First-principles data

formula; space group; system; theory; remark; result; lab value
ordered Hf1.5Ti1.5N2O3; Cm, No. 8; (001) in-plane biaxial strain of +2.4%; r2SCAN; doubtful; strain-induced change in total energy 18.07 meV/atom; -
SrC2N2Te2; C2/c, No. 15; -; PBEsol+D3(BJ); doubtful: it includes the strain energy of another functional's geometry; formation enthalpy -0.1 eV/atom; -
Cd5MgS5Se; P31m; -; PET-OMat-S (machine-learned potential); without LO-TO splitting; maximum zone-center phonon frequency (no LO-TO splitting) 313 cm⁻¹; -
MgZnAsCl; P3m1, No. 156; at 3 gigapascals; r2SCAN; -; volume 22 Å^3/atom; -
ordered TaWS2.5Se1.5; Cm, No. 8; (100) in-plane biaxial strain of +1.5%; PBE+D3(BJ); -; volume 20 Å^3/atom; -
Ru2Co2NiSi10; Cm, No. 8; (001) in-plane biaxial strain of +1%; PBEsol; -; volume 14 Å^3/atom; -
LaBiFe2O6; R3, No. 146; (0001) in-plane biaxial strain of -2%; LDA; -; calculated smallest valence-to-conduction band gap at the same k-point 0.907 eV; unstrained LaBiFe2O6 (orthorhombic perovskite, Pnma): band gap 2.17 eV (ceramic, UV-Vis-NIR diffuse reflectance)
ordered ZnS0.625Se0.375; P3m1, No. 156; -; Stillinger-Weber (force field); -; "G_VRH 30.32 GPa; Young's modulus (Voigt–Reuss–Hill average) 81.18 GPa; elastic stiffness c11 124.4 GPa; elastic stiffness c12 63.81 GPa; elastic stiffness c13 61.17 GPa; elastic stiffness c33 134.7 GPa"; -
Cd2ZnTe3; Cm; -; HSE06@PBE; -; calculated band gap 1.3 eV; -
ordered BaZr0.5Ti0.5O3; P4/mmm, No. 123; at 4 gigapascals; PBEsol; -; calculated band gap 2.3 eV; BaZr0.5Ti0.5O3 (alloy, Pm-3m) at ambient pressure: band gap 3.3 eV (diffuse reflectance)
BaSrTiPbO6; Pmm2; +1.6% biaxial strain in the (001) plane; PBE; doubtful; hole effective mass (harmonic mean over directions) 1.331 m₀; -
W2Co; Fmmm; -; LDA (VWN); -; "electronic DOS in a window of about ±0.2 eV centered on the Fermi energy 0.548 states/eV per atom; average Fermi velocity 4.848 10⁵ m/s"; -
WRuN2; P63/mmc, No. 194; -; PBEsol; -; "ρ 13.15 g/cm^3; mean nearest-neighbour distance 2.135 angstrom; lattice constant a 2.862 angstrom; c 11.14 angstrom; mean bond length between the W site and its 6 nearest neighbours 2.108 angstrom"; -
LaScO3; P-3m1, No. 164; -; PBE; -; hole effective mass (harmonic mean over directions) 3.697 m₀; -
PbCl2; -; 2D sheet, under an in-plane biaxial strain of +4.5%; WC; -; wavenumber of the lowest-lying optical phonon at the Brillouin zone centre (negative if imaginary) 70.11 cm⁻¹; -
ordered Si1.5Ge1.5N4; Pm, No. 6; (001) in-plane biaxial strain of -2.4%; PBEsol+D3(BJ); -; calculated band gap 3.3 eV; -